compound, symmetry, system, method, remark, result, experiment
Ge2Al2S5, -, sheet, GGA-PBE, -, ionization potential 5.41 eV, -
HfCoSi, F4̄3m, -, MS2, -, average volume per atom 15.7 Å3/atom, -
zinc blende BeSe, -, -, PBEsol+D3, -, ν_H 0.232; aggregate compressional wave velocity V_P 5.905 km s⁻¹; shear sound speed (polycrystalline) 3.488 km s⁻¹; Debye temperature Θ_D from the average sound velocity 450.5 K, -
CaPbF₄, P4/nmm, -, HSE06@PBE, -, calculated E_gap 5.38 eV, -
In₂AlAs₃, I4̄m2, -, GGA-PBE, doubtful: the gap is so narrow that the bands may be crossed or inverted, calculated minimum direct band gap 0.103 eV, -
wurtzite AlP, -, -, GGA-PBE, -, calculated E_gap 1.96 eV, "AlP (F-43m): band gap 2.45 eV (300 K, indirect)"
InTe, P6₃/mmc, -, PBE+D3(BJ), -, min. optical phonon freq. at Γ (imag. as negative) 12.96 1/cm, -
ordered W₀.₂₅Mo₀.₇₅S₀.₅Te₁.₅, Imm2, uniaxially strained by -0.75% along [100], rev-vdW-DF2, -, longest S bond length in the first coordination shell 2.450 Å; mean transverse strain ε_trans 0.163 %, -
CaHBr, P4/nmm, "+2% biaxial strain in the (001) plane, other dimensions held", r2SCAN+D3(BJ), -, E_strain 4.978 meV per atom; average of the two in-plane principal stresses (tension taken as positive) 1.976 GPa, -
Ba₃AlAs₃, Cmce, under biaxial strain of +4.5% in the (001) plane, PET-OMAD-S+D3(BJ) (machine-learned potential), -, E_strain 30.89 meV per atom; average of the two in-plane principal stresses (tension taken as positive) 3.257 GPa, -
TiGe, F4̄3m, constrained to the SnGe lattice, HSE, -, calculated minimum direct band gap 0.945 eV, -
Cs₂GeF₆, Fm3̄m, constrained to the Cs₂SiF₆ lattice, r²SCAN, without LO-TO splitting, highest Γ-point phonon frequency 600 1/cm, "unstrained Cs2GeF6 (Fm-3m): highest zone-centre phonon 614 cm⁻¹ (powder, Raman)"
ordered In₀.₅Ga₀.₅P₀.₅As₀.₅, P4̄m2, under biaxial strain of +0.75% in the (001) plane, PET-MAD-S 1.6 (machine-learned potential), -, E_strain 0.805 meV per atom; average of the two in-plane principal stresses (tension taken as positive) 0.706 GPa, -
In₃GaAl₂N₆, Cm, under biaxial strain of -1.2% in the (001) plane, MACE-MPA-0 (machine-learned potential), -, E_strain 2.917 meV per atom; average of the two in-plane principal stresses (tension taken as positive) -2.962 GPa, -
VOSe, Cmmm, -, GGA-PBE, doubtful: it includes the strain energy of another functional's geometry, formation energy per atom -1.36 eV/atom, -
ZrGeSi₂O₈, P3m1, -, MACE-MPA-0 (machine-learned potential), -, average volume per atom 21.5 Å3/atom, -
Sr₂MgB₂O₆, C2/m, -, GGA-PBE, -, average volume per atom 11.7 Å3/atom, "volume 11.35 Å³/atom (113 K, diffraction)"
SnSe₂, Fd3̄m, constrained to the SnS₂ lattice, r²SCAN, doubtful, electronic density of states near the Fermi level (within about 0.4 eV) 0.128 states/eV per atom, -
Sr2TiNbO6, P4/mmm, -, LDA, -, electronic density of states near the Fermi level (within about 0.2 eV) 0.196 states/eV per atom, -
Te, Pm3̄m, -, r2SCAN+D3(BJ), -, electronic density of states near the Fermi level (within about 0.4 eV) 0.552 states/eV per atom; total energy with respect to the P3121 structure 63.48 meV per atom, -
TiNiCu₂Al₈, P422, -, rSCAN, doubtful: it includes the strain energy of another functional's geometry, formation energy per atom -0.16 eV/atom, -
WSSe, P6̄m2, under biaxial strain of -1.6% in the (0001) plane, GFN1-xTB (tight binding), -, min. optical phonon freq. at Γ (imag. as negative) 17.45 1/cm, -
RuCoNi₂Al₄, R3̄m, -, GGA-PBE, -, total magnetic moment per atom 0.15 Bohr magnetons per atom, -
Sc4GaN5, R-3m, -, MACE-MPA-0 (machine-learned potential), -, min. optical phonon freq. at Γ (imag. as negative) 91.47 1/cm, -
ordered TiSe₀.₅S₀.₅, Pmm2, under biaxial strain of +3.6% in the (010) plane, GGA-PBE, -, average volume per atom 17.0 Å3/atom, -
TaVO5, P21/m, -3% biaxial strain in the (010) plane, r²SCAN, -, average volume per atom 12.4 Å3/atom, unstrained TaVO5 (Pnma): volume 16.19 Å³/atom (diffraction)
Zn4TeSe3, P-43m, -, PBEsol+D3, without LO-TO splitting, highest Γ-point phonon frequency 233 1/cm, -
Ru₅CuAl₆, Cmmm, uniaxially strained by -2.4% along [001], GGA-PBEsol, -, electronic density of states near the Fermi level (within about 0.4 eV) 0.496 states/eV per atom; E_strain 5.942 meV per atom; tension-positive uniaxial stress -6.220 GPa, -
CuPt-ordered InAlP2, R3m, -, SCAN, -, formation energy per atom -0.51 eV/atom, -
B27 TiSi, -, uniaxially strained by -2.4% along [010], SevenNet-0 (machine-learned potential), -, E_strain 2.665 meV per atom; tension-positive uniaxial stress -2.288 GPa, -
ordered Mg₀.₅Hg₀.₅Te, P4/mmm, -, MACE-MPA-0 (machine-learned potential), without LO-TO splitting, highest Γ-point phonon frequency 101 1/cm, -
TiW₂MoS₈, P3m1, -, PBE+D3(BJ), -, average volume per atom 17.5 Å3/atom, -